Calculated properties

According to r²SCANh, Li3AgS2 [I-42d] has an average volume per atom of 16.5 A^3/atom.
According to HSE, K2CeF6 [P-3m1] has a calculated direct gap E_g^dir of 5.41 eV.
According to r²SCAN+rVV10, Tl2Cu3Pd2PtO8 [C2/c] has a volumetric mass density of 8.98 g/cm3, an E_compound − E_competing phases of 35 meV per atom and a cohesive energy of the solid of 4.18 eV atom⁻¹.
At the r²SCAN linear response level, La3BiFe4O12 [Pm] shows a linear-response magnon bandwidth W of 100 meV, a Curie-Weiss temperature from linear response of -808 K and a spin-wave velocity (linear response) of 35.0 km/s.
At the GGA-PBEsol level, CuPt3AuS4 [P2_1] shows a calculated band gap E_g of 0.00 eV.
According to GGA-PBE, ScNbMn2Ge2 [Pmn2_1] has a maximum atomic magnetic moment μ_max of 2.66 μB, a magnetization of 0.00 T, an absolute value of the spin polarization at E_F of 0.0 % and a lowest energy among non-FM spin configurations, referenced to FM of -44 meV per magnetic atom.
At the GGA-PBE level, LuFe3B2 [P6/mmm] shows a magnetization M of 0.58 μB per atom.
According to r²SCAN, Na2Al2As2O [P-6m2] (nonmagnetic calculation) has a formation enthalpy of -1.23 eV atom⁻¹.
At the r²SCAN level, lithium gallium hydride [Cc] (nonmagnetic calculation) shows a modulus of elasticity in shear of 3 GPa and an elastic modulus of 7 GPa.
At the r²SCAN+rVV10 level, mercury(II) orthoborate [P-1] shows an average volume per atom of 14.6 A^3/atom. As measured, Hg3(BO3)2 (R-3c) has a volume of 13.55 Å³/atom (293 K, diffraction).
According to r²SCAN, Pt4Sn6Bi3Sb3 [R3] has a magnetization M of 0.00 μB per atom.
At the r²SCAN level, FeV2O4 [Fd-3m] shows a volumetric mass density of 5.01 g/cm3 and an E_compound − E_competing phases of 1 meV per atom. Experimentally, FeV2O4 (Fd-3m) has a density of 4.89 g/cm³ (spinel, X-ray density).
According to r²SCAN+rVV10, RbCuWS4 [I-4] has a K_0 of 24 GPa.
At the r²SCAN level, La6Pt3Cd2As7 [R3m] (nonmagnetic calculation) shows a volumetric mass density of 8.06 g/cm3, a cohesive energy of the solid of 4.86 eV atom⁻¹ and a density of states at the Fermi level of 0.24 per eV per atom.
According to r²SCAN+rVV10, Cd2AsI2 [P2_1/c] has a magnetization M of 0.00 μB per atom.
At the r²SCAN+U level, NaFe2O4 [P2/m] shows a volumetric mass density of 4.05 g/cm3.